| compound | space group | system | functional | volume [Å³/atom] | measured |
|---|---|---|---|---|---|
| Cd2Pb2AsP2Sb | C2 | - | HSE03 | 30.0 | - |
| Sr3Al2As3P | C2 | -2.4% uniaxial strain along [100] | PBEsol | 25.5 | - |
| Ag2HgGeTe4 | I-4 | - | SG4 | 31.2 | - |
| Sr3Ca2ZnN3Cl3 | Cm | - | PBEsol | 19.7 | - |
| Mg2ZrCu4Ge | P4/mmm | - | OFR2 | 15.1 | - |
| stibnite-type Bi2S3 | - | (100) plane strained biaxially by -0.75% | rVV10 | 25.8 | unstrained Bi2S3 (Pnma): volume 24.91 Å³/atom (diffraction) |
| BaHfAs2O8 | C2/m | - | MACE-MPA-0 (machine-learned potential) | 16.7 | - |
| Sc3As2S | P-3m1 | +2.4% biaxial strain in the (0001) plane | MS0 | 20.4 | - |
| LiBaSb | P6_3/mmc | - | PBEsol | 30.7 | volume 31.22 Å³/atom (293 K, diffraction) |
| wurtzite CdSe | P6_3mc | (10-10) plane strained biaxially by -1% | PET-OMat-S (machine-learned potential) | 29.6 | unstrained CdSe (P63mc): volume 28.05 Å³/atom (diffraction) |
| LaIr2Al3 | P6/mmm | - | r2SCAN | 18.1 | - |
| Ti3Mo4 | R3m | - | MACE-MPA-0 (machine-learned potential) | 15.9 | - |